Computed values

## Pb2OSe in I-42d
WC results
V/N: 29.2 Å³ per atom

## NbMoSi2 in P3m1
PET-OMat-S (machine-learned potential) results
V/N: 15.6 Å³ per atom

## YAg2Al in Fm-3m
optB88-vdW results
V/N: 19.9 Å³ per atom

## RbLiZnO2 in I-4m2
r2SCAN results
V/N: 14.0 Å³ per atom

## P2O in Pnma
LDA results
V/N: 14.1 Å³ per atom

## PtPd in Pmmn
PET-OMAD-S (machine-learned potential) results
V/N: 14.7 Å³ per atom

## B4PAsSb2 in Pmm2, P = 12 GPa
r2SCAN+D4 results
V/N: 14.0 Å³ per atom

## Li2TaNb5O16 in P1
SevenNet-0 (machine-learned potential) results
V/N: 12.1 Å³ per atom

## YCuOTe in P4/nmm, P = 5 GPa
mBEEF results
V/N: 17.6 Å³ per atom

## Sc2Se3 in Pnma
r2SCAN+rVV10 results
V/N: 21.0 Å³ per atom

## K2HgSiSe4 in I-42m, +2.4% uniaxial strain along [001]
r2SCAN results
V/N: 28.1 Å³ per atom

## InGaAl3Sb5 in Imm2
r2SCAN results
V/N: 30.4 Å³ per atom

## MgBi2O6 in P-31m
SevenNet-0 (machine-learned potential) results
V/N: 13.5 Å³ per atom

## SnGe3 in R3m
PBEsol results
V/N: 25.8 Å³ per atom

## Cs2AgInCl6 double perovskite in Fm-3m
PBEsol results
V/N: 28.0 Å³ per atom
observed: volume 28.68 Å³/atom (213 K, diffraction)

## KCd2InTeSe3 in Cm
PBEsol results
V/N: 31.3 Å³ per atom

## Ba3Sc3Ge2SbO14 in P321
r2SCAN results
V/N: 15.6 Å³ per atom

## Ba2MgPd in R3m
optB88-vdW results
V/N: 39.2 Å³ per atom

## LaYNb4Ru6 in I4/mmm
r2SCAN results
V/N: 17.6 Å³ per atom

## MgPtPd2 in P4/mmm
HSE06 results
V/N: 15.2 Å³ per atom

## quartz-type AlAsO4, +0.75% biaxial strain parallel to (0001)
r2SCAN results
V/N: 13.9 Å³ per atom
observed: unstrained AlAsO4 (P3121): volume 13.63 Å³/atom (293 K, diffraction)

## SrMg2Ti2O7 in Imm2
rigid-ion Morse (force field) results
remark: doubtful
V/N: 11.2 Å³ per atom

## TaMo4 in R-3m
PET-OMat-S (machine-learned potential) results
V/N: 16.2 Å³ per atom

## HgIn4Sb4S in R3m
PBEsol results
V/N: 32.9 Å³ per atom

## CsKBr2 in R-3m, P = 3 GPa
BLYP+D3 results
V/N: 38.2 Å³ per atom

## LiGeN in P63mc
vdW-DF-cx results
V/N: 12.4 Å³ per atom

## NaLiSe2 in P-6m2
BEEF-vdW results
V/N: 23.7 Å³ per atom

## KBiTe2 in R3m, at 3 GPa
optB88-vdW results
V/N: 34.7 Å³ per atom

## Al5PSb4 in R3m, P = 4.5 GPa
PET-OMAD-S+D3(BJ) (machine-learned potential) results
V/N: 24.7 Å³ per atom

## AlCdPt2In2 in P-4m2
PBEsol results
V/N: 20.4 Å³ per atom

## Ti3SSe5 in P3m1
rVV10 results
V/N: 22.0 Å³ per atom

## FeGe2 in I4/mcm, at 9 GPa
MACE-MPA-0 (machine-learned potential) results
V/N: 13.6 Å³ per atom